First-principles data

[DFT (PBEsol)] tin carbide (SnC) [P63mc]: unit cell dimension a = 3.558 angstrom, c-axis length = 23.25 angstrom, calculated density = 6.813 g/cm³, avg. NN distance rNN = 2.178 angstrom, d_min(C–first shell) = 2.178 angstrom, longest C–neighbour distance in the first coordination sphere = 2.184 angstrom
[PBE+D3] white tin (tin): N(E) within ~0.2 eV of EF = 0.466 states/eV per atom, avg. Fermi velocity vF = 12.91 10⁵ m/s
[GFN1-xTB (tight binding)] ordered Hf0.25Zr0.75Se2 [P-3m1], biaxial ε∥ = +0.8%, (0001) plane (remark: doubtful: it relaxed to a cell whose proportions differ from the given one's by over 8%): lowest optical phonon frequency at Γ (imaginary shown as negative) = 37.03 cm-1
[SevenNet-l3i5+D3(BJ) (machine-learned potential)] Cu2GaAlO4 [P2/m] (remark: without LO-TO splitting): top zone-centre optical mode = 744 cm-1
[PBEsol0] cubic rubidium lead triiodide: calculated band gap = 2.5 eV
[r2SCAN meta-GGA] K5Fe3O6 [I-42d]: max. atomic spin moment ms = 3.850 μB
[r2SCAN meta-GGA] ordered Nb0.5Ta0.5C [P4/mmm]: lowest optical phonon frequency at Γ (imaginary shown as negative) = 178.0 cm-1
[DFT (PBE)] stannic oxide (SnO2) [P3221]: calculated band gap = 1.9 eV; vs measured: SnO2 (P42/mnm): band gap = 3.6 eV (0 K)
[r2SCAN+rVV10] Na2Cu2TeO6 [C2/m] (remark: doubtful: it includes the strain energy of another functional's geometry): E_f = -1.3 eV per atom
[DFT-LDA] Ba2Hf2P3F3 [P-6m2]: N(E) within ~0.2 eV of EF = 0.293 states/eV per atom
[DFT (PBEsol)] RuCoSi2 [P4/mmm], at 9 GPa: volumetric strain = -3.257 %
[r2SCAN meta-GGA] CuAu-ordered GaP0.5As0.5: calculated band gap = 1.5 eV; vs measured: GaP0.5As0.5 (alloy, F-43m): band gap = 2.05 eV
[DFT (PBEsol)] CsAuSe [Cmcm], +0.75% biaxial strain in the (001) plane: average volume per atom = 36 A^3/atom; vs measured: unstrained CsAuSe (Cmcm): volume = 35.34 Å³/atom (diffraction)
[PBE+D3(BJ)] W2Mo2S3Se5 [Cm], biaxial ε∥ = +1%, (100) plane: average volume per atom = 19 A^3/atom
[HSE06@PBE] Si2GeO6 [C222], +2.4% strain along [100], no Poisson relaxation: calculated band gap = 6.4 eV
[MACE-MPA-0 (machine-learned potential)] KTlI2 [P-3m1]: average volume per atom = 46 A^3/atom